When Ag1 Li2 Sn1 in F4̄3m is calculated with PBEsol, the volume is 17.0 Å³/atom. Experimentally, Ag1 Li2 Sn1 (F-43m) has a volume of 17.58 Å³/atom (diffraction).